Simulation summary

With HISS, we obtain for orthorhombic tridymite (SiO₂) (C222₁) a calculated direct gap Eg,dir of 8.406 eV. In experiments on SiO2 (P42/mnm), the optical gap is 8.75 eV (single crystal, 290 K, optical absorption threshold).
Calculations on Pb₂Hg₂SeTe₃ (Cm) with r2SCAN meta-GGA (remark: doubtful: the gap is so narrow that the bands may be inverted) yield a hole effective mass (harmonic mean over directions) of 0.560 m_e.
With HSE06 hybrid DFT, we obtain for CdGa₄As₄Se (R3m) (+2% uniaxial deformation along [112̄0]) a calculated direct gap Eg,dir of 1.035 eV, a strain energy per atom of 2.884 meV per atom and an axial stress under uniaxial loading (tensile positive) of 2.051 GPa.
With r²SCAN+rVV10, we obtain for WTe₂ (Cmce) an optical reflectivity at a wavelength of 589 nm of 51.83 %, a refractive index at 589 nm of 3.392, an optical constant k at λ = 589 nm of 2.980, a refractive index at 193 nm of 1.723 and an optical constant k at λ = 193 nm of 1.958.
Calculations on Hf4Fe3Co (P4/mmm) with HSE12s yield a magnetic moment of 0.80 μB/atom.
Calculations on C₂₀H₁₈ (C2) (under 4.5 GPa) with HSE06+D3(BJ) yield a calculated E_gap of 3.60 eV.
With WC, we obtain for ScZrNi₄Al₂ (P6̄m2) an atomic volume of 14.2 Å³/atom.
With HSE06 hybrid DFT, we obtain for LiSeAsS (Cm) (+1% biaxial strain in the (100) plane, other dimensions held) a strong optical absorption onset E_onset at 10 μm⁻¹ of 1.010 eV, an optical reflectivity at a wavelength of 589 nm of 40.45 %, a refractive index at 589 nm of 3.431, an optical constant k at λ = 589 nm of 1.848, a refractive index at 193 nm of 2.366 and an optical constant k at λ = 193 nm of 1.444.